Calculated properties

Crystal	Symmetry	Method	Average volume per atom [Å^3/atom]	measured
BaO2	C2/c	r2SCAN	16.6	BaO2 (I4/mmm): volume = 16.52 Å³/atom (diffraction)
ZnCo2S4	Fd-3m	r2SCAN	15.7	-
BiO6PtSb	P-31c	r2SCAN	13.3	-
Al2CuF2O7Si2	Pnma	r2SCAN	10.6	-
K2LiO4V	C2/m	r2SCAN	15.0	volume = 15.24 Å³/atom (diffraction)
AlLuO3	R-3c	r2SCAN	9.9	-
CdTe	P6_422	r²SCAN+rVV10	30.8	CdTe (F-43m): volume = 34.01 Å³/atom (diffraction)
GeTeU	I4/mmm	r2SCAN	25.6	volume = 24.73 Å³/atom (diffraction)
ZnCr2Se2S2	F-43m	r2SCAN	19.3	-
O4PRh	Imma	r2SCAN	12.2	-
η-carbide Al2CNiTi3	-	r2SCAN	13.3	-
O19Sr8V6	C2	r²SCAN+U	12.8	-
CaGaGeNSr	P2_1/m	r2SCAN	21.8	-
Ge4Sb2Te7	R-3m	r²SCAN+rVV10	28.7	-
CrO5Se	P-1	r2SCAN	12.1	-
benitoite-type BaO9Si3Ti	-	r2SCAN	13.4	volume = 13.31 Å³/atom (diffraction)
palmierite-type O8Sr3V2	-	r2SCAN	14.1	volume = 14.10 Å³/atom (diffraction)
CdCu2Se2SnTe2	Fmm2	r²SCAN+rVV10	26.9	-
bromosodalite (Al3BrNa4O12Si3)	-	r2SCAN	15.4	volume = 15.48 Å³/atom (293 K, diffraction)
BaGaLaO4	P2_12_12_1	r2SCAN	15.4	volume = 15.42 Å³/atom (diffraction)
Ba2IrO4	I4/mmm	r2SCAN	15.4	-
RhSSn	P2_1/c	r2SCAN	18.7	-
H-type La2O7Si2	-	r2SCAN	13.5	volume = 13.17 Å³/atom (diffraction)
Lu2O4	C2/m	r2SCAN	12.1	-
EuZn2As2	P-3m1	r2SCAN	21.6	-
Li2SO4·H2O	P21	r2SCAN	10.2	volume = 10.33 Å³/atom (diffraction)
TeSe2	P-3m1	r²SCAN+rVV10	27.4	-
ordered Sn0.75Ge0.25Te	R3m	r²SCAN+rVV10	31.2	-
Br3CsMg	P6_3/mmc	r²SCAN+rVV10	31.8	-
SZr3	Cmcm	r2SCAN	19.6	-
K2O9Si4 wadeite	-	r2SCAN	12.0	volume = 12.00 Å³/atom (diffraction)
Na2O8PdSe2	P-1	r2SCAN	14.9	volume = 14.77 Å³/atom (193 K, diffraction)